Calculated properties

HSE06 gives Sn substituting for Ga (next to 1 As, 2 P and 1 Sb) in Ga3PAsSb [Pmn21] (1 in 12) a calculated widest gap near the Fermi level of 0.372 eV and a calculated gap between filled and empty levels of 0.000 eV.
HSE06 predicts that Co replacing Ag in Ag4SSe [#99] (on 1 of 16 sublattice sites) has a calculated widest gap near the Fermi level of 1.242 eV, a calculated gap between filled and empty levels of 1.242 eV, a net spin moment of the cell of 2 μB and a largest spin moment on one atom of 1.955 μB.
PBEsol predicts that F substituting for O in Cs2MoOCl5 [I4mm] (1 in 4) (remark: doubtful) has a calculated widest gap near the Fermi level of 1.036 eV.
In experiments on undoped K2ZnTe2 (Ibam), the band gap is 3.0 eV (powder, optical). HSE06 gives a neutral interstitial Cu atom in K2ZnTe2 (potassium zinc telluride) [#15] (30-atom host supercell) a calculated widest gap near the Fermi level of 1.940 eV and a calculated gap between filled and empty levels of 0.000 eV.
HSE06 predicts that a neutral native Ta interstitial in Ag3TaSe2Te2 [#35] (32-atom host supercell) (remark: doubtful) has a calculated widest gap near the Fermi level of 0.465 eV.
In experiments on undoped MgSiO3 (enstatite, Pbca), the band gap is 8.8 eV (300 K, normal-incidence specular reflectance). HSE06 predicts that a neutral Mg-on-Si antisite defect (site 1 of 2) in MgSiO3 [#44] (30-atom host supercell) has a calculated widest gap near the Fermi level of 5.614 eV, a calculated gap between filled and empty levels of 0.360 eV, a net spin moment of the cell of 2 μB and a largest spin moment on one atom of 0.570 μB.
LDA gives GaAl5P6 (gallium aluminum phosphide) [#157] a calculated widest gap near the Fermi level of 1.576 eV and a calculated gap between filled and empty levels of 1.576 eV.
HSEsol predicts that Ge replacing O (site 3 of 4) in NbVO5 (niobium vanadium oxide) [#62] (on 1 of 20 sublattice sites) has a calculated widest gap near the Fermi level of 1.436 eV, a calculated gap between filled and empty levels of 1.257 eV and a net spin moment of the cell of 2 μB.